When MgSb<sub>2</sub>O<sub>6</sub> (magnesium antimonate) (No. 162) is calculated with RPA@r2SCAN, the formation energy is -1.91 eV/atom. As measured, MgSb2O6 (bystromite (tetragonal), P42/mnm) has a formation enthalpy of -1743 kJ/mol (powder, 298.15 K, high-temperature oxide melt solution calorimetry). When Na2OsZnC6N6 (Fm-3m) is calculated with r²SCAN, the formation energy is -0.09 eV/atom. When BP (boron monophosphide) (No. 194) is calculated with LDA, the formation energy is 0.71 eV/atom. As measured, BP (F-43m) has a formation enthalpy of -115.5 kJ/mol (298 K, fluorine combustion calorimetry). When Ag2CdSnSSe3 (Cm) is calculated with LDA (remark: doubtful: it includes the strain energy of another functional's geometry), the formation energy is -0.27 eV/atom. We ran HSE on Sr2Pd2FeRuGe4 (C222) (remark: doubtful: the cell isn't fully relaxed) and found that its formation energy is -0.61 eV/atom. We ran GGA-PBEsol on Mg<sub>3</sub>Y<sub>2</sub>Mn (No. 123) and found that its formation energy is 0.12 eV/atom. When ZrGaAl (No. 129) is calculated with LAK (remark: doubtful: it includes the strain energy of another functional's geometry), the formation energy is -0.55 eV/atom. When Sr3CaS4 (Cmmm) is calculated with LDA, the formation energy is -2.46 eV/atom. We ran r2SCAN+D3(BJ) on SnBr<sub>2</sub>I<sub>2</sub> (No. 15) and found that its formation energy is -0.85 eV/atom. We ran HSE on MgWO<sub>4</sub> (magnesium wolframate) (No. 88) and found that its formation energy is -2.33 eV/atom. When MgWO4 (P2/c) is measured, the formation enthalpy is -366.3 kcal/mol, or -2.647 eV/atom (298 K). We ran PET-OMAD-S (machine-learned potential) on ordered GaP<sub>0.8</sub>Sb<sub>0.2</sub> (No. 44) and found that its formation energy is -0.32 eV/atom. We ran HSE on Sn<sub>7</sub>Ge<sub>6</sub>Pb<sub>2</sub>Si (No. 6) and found that its formation energy is 0.12 eV/atom. We ran HSE on Zr<sub>2</sub>MoPt (No. 225) and found that its formation energy is -0.64 eV/atom. We ran GGA-PBEsol on MgYCu<sub>4</sub> (No. 216) and found that its formation energy is -0.24 eV/atom. When SnPo (No. 216) is calculated with GGA-PBEsol, the formation energy is 0.15 eV/atom. We ran LDA on ordered Zn<sub>0.5</sub>Cd<sub>0.5</sub>Te (No. 26) and found that its formation energy is -0.38 eV/atom.